First-principles data

GeP₂S₆ (R3) by r2SCAN+rVV10 → density 2.84 g/cm³, energy above competing phases 14 meV/atom, cohesive energy 3.55 eV/atom
Dy2MgHfO6 (P21/c) by r²SCAN → bulk modulus 164 GPa
Bi2Se3 (P321) by vdW-DF3-opt2 → calculated band gap 0.39 eV; vs lab value: Bi2Se3 (tetradymite type, R-3m): band gap 0.28 eV
Hf7Sn2N6 (P-6m2) by r²SCAN → shear modulus 105 GPa, Young's modulus 265 GPa
(20-1) GdIn₆GaSe₂₀ surface (P2₁) by r2SCAN+rVV10 → surface energy 0.14 J/m2
cesium hafnium iodide (Fm-3m) by r2SCAN+rVV10 → volume 43.1 Å³/atom; vs lab value: volume 43.46 Å³/atom (diffraction)
ErPt (P6₃/mmc) by r²SCAN → density 13.30 g/cm³, energy above competing phases 48 meV/atom, states at Fermi level 0.37 per eV per atom
Li₉Cu₇Te₈ (F-43m) by r2SCAN+rVV10 → binding energy of a hydrogen-like donor 19.5 meV, orbital radius of a hydrogen-like donor 25.6 Å, static permittivity that screens a point charge 14.1